1. orthorhombic PbSiGe$_2$ in Pmm2, ε$_{biax}$ = -1.5% in the (001) plane: PET-OMat-S (machine-learned potential) volume 27 Å³/atom
2. tetragonal BaPbAl$_4$S$_8$ in P422, ε$_{biax}$ = -3% in the (100) plane: r2SCAN volume 24 Å³/atom
3. monoclinic ZrNi$_3$Ge$_4$ in Pm: r2SCAN volume 15 Å³/atom
4. beta-O in R-3m, at 1.5 GPa: optB88-vdW volume 13 Å³/atom
5. orthorhombic NbMoTe$_4$ in Amm2, -1.6% [100] uniaxial strain: r2SCAN+rVV10 volume 26 Å³/atom
6. rhombohedral Tl$_3$AsS$_3$ in R3m, ε$_{biax}$ = +1.6% in the (0001) plane: LDA volume 25 Å³/atom; vs experiment: unstrained Tl3AsS3 (R3m): volume = 26.41 Å³/atom (diffraction)
7. cubic Cs$_2$AgSbF$_6$ in Fm$\bar{3}$m: PET-OMAD-S (machine-learned potential) volume 20 Å³/atom
8. tetragonal HgTa$_2$O$_6$ in P4$_2$/mnm, ε$_{biax}$ = +3% in the (001) plane: PBEsol volume 13 Å³/atom